Simulation summary

## cubic CdTe, biaxial ε_∥ = +1%, (001) plane
Stillinger-Weber (force field) results
energy difference ΔE with respect to the unstrained lattice: 0.984 meV/atom
half-trace of the in-plane stress tensor (compression negative): 0.454 GPa

## cubic BAs (F-43m)
HSE results
calculated band-gap energy: 1.86 eV
experiment: band gap = 1.83 eV (zincblende, single crystal, UV-Vis transmission)

## rhombohedral TaTi₂B₆ (R-3m, no. 166)
r²SCAN results
calculated band-gap energy: 0.00 eV

## AlB2-type NbB2 (P6/mmm), at 2 GPa
GGA-PBEsol results
lattice parameter along the a axis: 3.089 Å
unit-cell edge length c: 3.281 Å
mass per unit volume: 7.017 g/cm^3
average nearest-neighbor distance: 1.996 Å
minimum first-shell coordination distance d_min of Nb: 2.423 Å
longest Nb bond length in the first coordination shell: 2.423 Å
experiment: NbB2 (hexagonal, P6/mmm) at ambient pressure: a = 3.086 Å, density = 6.98 g/cm³